Calculated properties

CdZnSe2 (P3m1) was studied in r²SCAN, where its volume equals 25.6 Å³ per atom.
Hf2SrBaO6 (P4/mmm, no. 123) (uniaxial strain ε = -0.5% along [001]) was studied in GGA-PBE, where its volume equals 14.4 Å³ per atom.
As measured, unstrained RbAuC2N2 (C2/c) has a volume of 22.07 Å³/atom (diffraction). Within revPBE, RbAuC2N2 (R-3) (-1.6% biaxial strain in the (0001) plane) is found to have a volume of 28.7 Å³ per atom.
Within PBEsol+D3(BJ), In2SeS (P-3m1) (-0.5% biaxial strain in the (0001) plane) is found to have a volume of 26.1 Å³ per atom.
CsGeI2Br (C2, no. 5) was studied in PET-OMat-S (machine-learned potential), where its volume equals 40.9 Å³ per atom.
Within PET-MAD-S 1.6 (machine-learned potential), GaY2As3 (P-6m2, no. 187) is found to have a volume of 23.4 Å³ per atom.
In experiments on SnO (P4/nmm), the volume is 18.13 Å³/atom (296 K, diffraction). α-SnO (P4/nmm) (started as P4/nmm) was studied in r2SCAN+D3(BJ)-ATM, where its volume equals 17.4 Å³ per atom.
Within PBEsol+SOC, SnGe3 (P3m1) is found to have a volume of 25.9 Å³ per atom.